Computed values

PBEsol run on La2O2Te in P-3m1 finished: atomic volume = 21.8 Å³ per atom [measured: La2O2Te (I4/mmm): volume = 22.26 Å³/atom (diffraction)]
optB88-vdW run on Cu2Ga2MgSr in P-3m1, at the lattice parameters of SrMgAu2Ga2 finished: electronic density of states near the Fermi level (within about 0.2 eV) = 0.412 states/eV per atom
OFR2 run on LuN4Zr3 in Pm-3m finished: electronic density of states near the Fermi level (within about 0.2 eV) = 0.284 states/eV per atom
WC run on CuO in P42/mmc, -0.8% axial strain in the [100] direction finished: softest optical mode frequency at q = 0 (negative if unstable) = 165.9 cm⁻¹
PBEsol run on Cd2HfO4 in C2/m, under biaxial strain of +0.75% in the (001) plane finished: energy relative to the unstrained structure = 0.628 meV per atom, ⟨σ_∥⟩ (tension positive) = 0.980 GPa
LDA run on Hf2PdSb3 in P-4m2 finished: atomic volume = 21.0 Å³ per atom
PET-MAD-S 1.6 (machine-learned potential) run on L12 Ag3Au in Pm-3m finished: atomic volume = 17.6 Å³ per atom
LDA run on BeCd2Se3 in P3m1 finished: CBM effective mass = 0.09 m_0
PBEsol run on Li2Na2O4Zr in C2/m finished: CBM effective mass = 0.60 m_0
LDA run on NbTaTi in I4mm finished: in-plane ρ_0 × λ (⊥ c) = 4.131 10⁻¹⁶ Ω m², ρ_0 × λ (∥ c) = 6.662 10⁻¹⁶ Ω m²
HSE06 run on RuV3 in Pm-3n finished: electronic density of states near the Fermi level (within about 0.2 eV) = 0.522 states/eV per atom
PET-OMat-S (machine-learned potential) run on FeGa2Si in P63/mmc, under biaxial strain of -1.2% in the (0001) plane finished: energy relative to the unstrained structure = 4.133 meV per atom, ⟨σ_∥⟩ (tension positive) = -3.994 GPa
HSEsol run on AgAl2Cu in Pmmm finished: theoretical E_gap = 0.00 eV
BEEF-vdW run on CoSi2WZr in I-4m2 finished: elastic stiffness c13 = 141.6 GPa, elastic stiffness c33 = 285.9 GPa, elastic stiffness c44 = 56.23 GPa, max. atomic spin moment m_s = 0.999 μ_B, Poisson's ratio (Voigt–Reuss–Hill average) = 0.357, v_L (polycrystal) = 5.453 km s⁻¹
r2SCAN run on GaSnO2 in R-3m finished: density ρ = 6.902 g cm⁻³, nearest-neighbor distance averaged over all atoms = 2.092 angstrom, lattice parameter a = 3.046 angstrom, lattice parameter c = 19.80 angstrom, mean Ga-site bond distance (CN = 6) = 2.021 angstrom
r2SCAN+rVV10 run on SnTe in Pnma, at 1 GPa finished: lattice parameter a = 12.10 angstrom, lattice parameter b = 4.399 angstrom, lattice parameter c = 4.672 angstrom, density ρ = 6.579 g cm⁻³, nearest-neighbor distance averaged over all atoms = 2.938 angstrom, shortest Sn nearest-neighbour distance = 2.938 angstrom [measured: SnTe (rock salt, Fm-3m) at ambient pressure: density = 6410 kg/m³, or 6.41 g/cm³ (300 K)]